Computed values

formula, space group, system, method, remark, result, observed
Sr2MgS3, P-3m1, -, DFT-r2SCAN, -, calculated widest gap near the Fermi level 2.928 eV; calculated gap between filled and empty levels 2.928 eV, -
Rb3NaBe2F8, P-3m1, -, AM05, -, calculated widest gap near the Fermi level 6.921 eV; calculated gap between filled and empty levels 6.921 eV, -
tetragonal Ag4Br3I, I-42m, "neutral bromine vacancy (site 2 of 2), 32-atom cell", DFT-HSE06, -, calculated widest gap near the Fermi level 2.091 eV; calculated gap between filled and empty levels 0.406 eV; largest spin moment on one atom 0.081 μB, "undoped AgBr0.75I0.25 (alloy, Fm-3m): band gap = 2.45 eV (4.2 K, analysis of the indirect optical absorption edge)"
BeH2, I-42d, "neutral H interstitial, 48-atom cell", DFT-HSE06, -, calculated widest gap near the Fermi level 3.268 eV; calculated gap between filled and empty levels 0.000 eV, -
orthorhombic barium manganese tantalum oxide (Ba4MnTaO8), Cmmm, -, DFT-HSE06, -, calculated widest gap near the Fermi level 2.572 eV; calculated gap between filled and empty levels 2.572 eV; largest spin moment on one atom 3.787 μB, -
orthorhombic phosphorus, Amm2, "neutral vacancy (site 3 of 4), 24-atom cell", HSE06+D3(BJ), -, calculated widest gap near the Fermi level 0.601 eV; calculated gap between filled and empty levels 0.577 eV; net spin moment of the cell 1 μB; largest spin moment on one atom 0.280 μB, "undoped P (black phosphorus, Cmce): band gap = 0.3 eV (direct)"
tetragonal calcium magnesium oxide (Ca3MgO4), P4/mmm, "neutral magnesium on the calcium site (site 2 of 2), 32-atom cell", DFT-HSE06, -, calculated widest gap near the Fermi level 5.337 eV; calculated gap between filled and empty levels 5.337 eV, -
trigonal Hf3Zr2S9Se, P3m1, "neutral zirconium vacancy (site 2 of 2), 45-atom cell", rVV10, -, calculated widest gap near the Fermi level 0.472 eV; calculated gap between filled and empty levels 0.472 eV, -
monoclinic Ga2S3, Cc, "Au substituting for Ga (site 1 of 2), 1 in 24", DFT-HSE06, -, calculated widest gap near the Fermi level 2.232 eV; calculated gap between filled and empty levels 0.637 eV, undoped Ga2S3 (Cc): band gap = 3.2 eV
triclinic Ni6V6O19Cl2, P1, far pair, DFT-HSE06, doubtful, calculated widest gap near the Fermi level 2.171 eV; calculated gap between filled and empty levels 2.171 eV; net spin moment of the cell 12 μB; largest spin moment on one atom 1.753 μB, -
Ga2O3, R3m, "Si substituting for Ga (5-fold site), 1 in 14", TM, -, calculated widest gap near the Fermi level 1.983 eV; calculated gap between filled and empty levels 0.000 eV, undoped Ga2O3 (C2/m): band gap = 4.8 eV
trigonal Ga3Al2BAs6, P3m1, -, DFT-HSE06, -, calculated widest gap near the Fermi level 0.797 eV; calculated gap between filled and empty levels 0.797 eV, -
monoclinic Ga5Al3As7Sb, Pm, "substitutional tin on the aluminum site (site 1 of 3), 1 in 6", MS-PBEl, doubtful, calculated widest gap near the Fermi level 0.236 eV, -
ilmenite-type LiNbO3, R-3, "Re substituting for Nb, 1 in 8", DFT-HSE06, -, calculated widest gap near the Fermi level 2.452 eV; calculated gap between filled and empty levels 1.579 eV; net spin moment of the cell 2 μB; largest spin moment on one atom 1.589 μB, undoped LiNbO3 (R3c): band gap = 4.19 eV (ultraviolet reflectivity)
monoclinic magnesium zinc oxide (MgZn7O8), C2, "neutral oxygen vacancy (site 1 of 4), 32-atom cell", ωB97X, -, calculated widest gap near the Fermi level 7.673 eV; calculated gap between filled and empty levels 7.673 eV, -
monoclinic Sc2Ag6As4O15N, Cm, -, evGW0@r²SCAN, -, calculated widest gap near the Fermi level 2.336 eV; calculated gap between filled and empty levels 2.336 eV, -
AsS2, P21, "Ru substituting for S (site 8 of 8), 1 in 16", DFT-PBEsol, -, calculated widest gap near the Fermi level 0.450 eV; calculated gap between filled and empty levels 0.000 eV, -
cubic antiperovskite K3OBr, -, -, DFT (LDA), -, calculated widest gap near the Fermi level 0.734 eV; calculated gap between filled and empty levels 0.734 eV, -
perovskite potassium trifluorozincate, -, "substitutional barium on the potassium site, 1 in 8", r²SCAN+D4, -, calculated widest gap near the Fermi level 4.415 eV; calculated gap between filled and empty levels 0.000 eV, -
trigonal InAlAsSb, P3m1, -, DFT-HSE06, -, calculated widest gap near the Fermi level 0.616 eV; calculated gap between filled and empty levels 0.616 eV, -
monoclinic lead cadmium tin selenide (Pb4Cd3SnSe8), Pm, "neutral lithium in an interstitial position, 32-atom cell", SCAN, -, calculated widest gap near the Fermi level 0.392 eV; calculated gap between filled and empty levels 0.000 eV, -
orthorhombic SnGeTe2, Fdd2, -, HISS, -, calculated widest gap near the Fermi level 0.740 eV; calculated gap between filled and empty levels 0.740 eV, -
alpha-Y2NCl3, -, "neutral chlorine vacancy (8-fold site), 24-atom cell", DFT-HSE06, doubtful, calculated widest gap near the Fermi level 2.784 eV; net spin moment of the cell 0.500 μB; largest spin moment on one atom 0.049 μB, -
ZrSe2Cl2, -, "F substituting for Cl in a sheet, 25% F", HISS, -, calculated widest gap near the Fermi level 2.753 eV; calculated gap between filled and empty levels 2.753 eV, -